{"formula": "2H-CuAlO2", "sg": "P63/mmc", "case": "-3.6% biaxial strain in the (11-20) plane, other dimensions held", "xc": "WC", "ΔE vs. the undeformed cell [meV per atom]": 47.93, "mean in-plane stress (negative in compression) [GPa]": -23.31}
{"formula": "GeSbSe₃", "sg": "No. 148", "case": "at the lattice parameters of SiSbSe₃", "xc": "rVV10", "remark": "without LO-TO splitting", "highest optical phonon frequency at Γ [cm-1]": 294}
{"formula": "Nb₂Mg₂O₇", "sg": "No. 12", "xc": "HSE", "calculated minimum direct band gap [eV]": 5.136}
{"formula": "ordered InP₀.₄As₀.₂Sb₀.₄", "sg": "No. 160", "xc": "HISS", "calculated minimum direct band gap [eV]": 0.205}
{"formula": "AuCo₂Hf", "sg": "No. 123", "xc": "PET-OMat-S (machine-learned potential)", "Hill shear modulus [GPa]": 90.09, "E_VRH [GPa]": 229.7, "elastic constant C11 [GPa]": 265.4, "elastic constant C12 [GPa]": 114.4, "elastic constant C13 [GPa]": 130.3, "elastic constant C33 [GPa]": 247.8}
{"formula": "CoRu₂", "sg": "No. 194", "xc": "optPBE-vdW", "net spin moment [μB per atom]": 0.4}
{"formula": "Ca₂MgNBi", "sg": "No. 123", "case": "at the lattice parameters of Ca₂MgNSb", "xc": "WC", "calculated band gap Eg [eV]": 0.0}
{"formula": "TaTi₂Si₃", "sg": "No. 10", "xc": "DFT-LDA", "electronic DOS in a window of about ±0.2 eV centered on the Fermi energy [states/eV per atom]": 0.676}
{"formula": "orthorhombic ZnAs", "experimental value": "band gap = 0.9 eV (diffuse reflectance)", "xc": "mBJ", "calculated band gap Eg [eV]": 1.0}
{"formula": "beta-Sn", "sg": "I41/amd", "experimental value": "band gap = 0 eV (a metal, no gap)", "xc": "HSEsol", "calculated band gap Eg [eV]": 0.0}
{"formula": "CdZn₅Se₆", "sg": "No. 157", "experimental value": "CdZn5Se6 (alloy, F-43m): band gap = 2.43 eV (295 K, free-exciton photoluminescence)", "xc": "DD-r2SCANH", "calculated band gap Eg [eV]": 2.7}
{"formula": "CdRbSbBr₃Cl₃", "sg": "No. 1", "case": "-1.6% uniaxial deformation along [100]", "xc": "GGA-PBEsol", "static dielectric constant ε0": 11}